Calculated properties

r2SCAN run on Hf5BN4 (I4/m) finished: cell volume per atom = 12.0 Å3/atom
PBEsol+D3(BJ) run on elemental tin (Pm-3n, no. 223) finished: cell volume per atom = 25.6 Å3/atom [measured: Sn (I41/amd): volume = 27.06 Å³/atom (298 K, diffraction)]
r²SCAN+D3(BJ) run on AsBrSe (R3m, no. 160) finished: cell volume per atom = 25.9 Å3/atom
r2SCAN run on LiSTeY (R-3m, no. 166) finished: cell volume per atom = 25.1 Å3/atom
PBEsol run on FeRh2In (P4/mmm), -3% uniaxial strain along [100] finished: cell volume per atom = 14.6 Å3/atom
r2SCAN run on AuPd4Sn (C2/m, no. 12), +1.5% [001] uniaxial strain finished: cell volume per atom = 16.1 Å3/atom
LDA+U run on aluminum orthovanadate (F-43m, no. 216), at 4.5 gigapascals finished: cell volume per atom = 20.1 Å3/atom
r²SCAN+rVV10 run on Mg8NiRh3 (C2/m) finished: cell volume per atom = 16.7 Å3/atom
PBEsol run on HfSnTi2 (Pmmm, no. 47) finished: cell volume per atom = 18.7 Å3/atom
r2SCAN run on AlInO3 (R3m, no. 160), (11-20) plane strained biaxially by -3.6% finished: cell volume per atom = 10.5 Å3/atom
PET-MAD-S 1.6 (machine-learned potential) run on C4Hf3Nb (P4/mmm, no. 123) finished: cell volume per atom = 12.1 Å3/atom
r²SCAN-L run on Co3MoRh3Ti (P-4m2, no. 115) finished: cell volume per atom = 12.9 Å3/atom